rigid-ion Morse (force field) run on tetragonal Zr3GeO8 in I-42m, -1% uniaxial strain along [100] finished: volume = 11.3 Å³/atom; vs lab value: unstrained Zr3GeO8 (I-42m): volume 10.91 Å³/atom (diffraction)
DFT-PBE run on rhombohedral ordered In0.25Al0.75Sb in R3m finished: volume = 31.7 Å³/atom
optB86b-vdW run on tetragonal Al7Cd in P4/mmm finished: volume = 17.3 Å³/atom
PET-MAD-S 1.6 (machine-learned potential) run on rhombohedral SnCdP2 in R3m, -0.8% uniaxial strain along [1-100] finished: volume = 25.7 Å³/atom
DFT-r2SCAN run on Be3AlPBi2 in P-6m2, at 8 GPa finished: volume = 18.1 Å³/atom
DFT (LDA) run on monoclinic GeSSe in P21/m finished: volume = 20.1 Å³/atom
DFT (LDA) run on CuAu-I-type GaAs0.5Sb0.5 finished: volume = 24.9 Å³/atom
DFT-PBE run on hexagonal NbZrN2 in P-6m2, +3% uniaxial strain along [11-20] finished: volume = 11.6 Å³/atom
MACE-MPA-0 (machine-learned potential) run on B2 CdSm finished: volume = 27.8 Å³/atom; vs lab value: volume 27.44 Å³/atom (diffraction)
DFT-PBEsol run on NiAs-type MoN in P63/mmc finished: volume = 9.8 Å³/atom; vs lab value: MoN (P63mc): volume 10.01 Å³/atom (diffraction)
SevenNet-l3i5 (machine-learned potential) run on cubic Ba2SbTaO6 in Fm-3m, at 5 GPa finished: volume = 15.3 Å³/atom
PET-OMat-S (machine-learned potential) run on Ni2Ge in P63/mmc, at 20 GPa finished: volume = 10.8 Å³/atom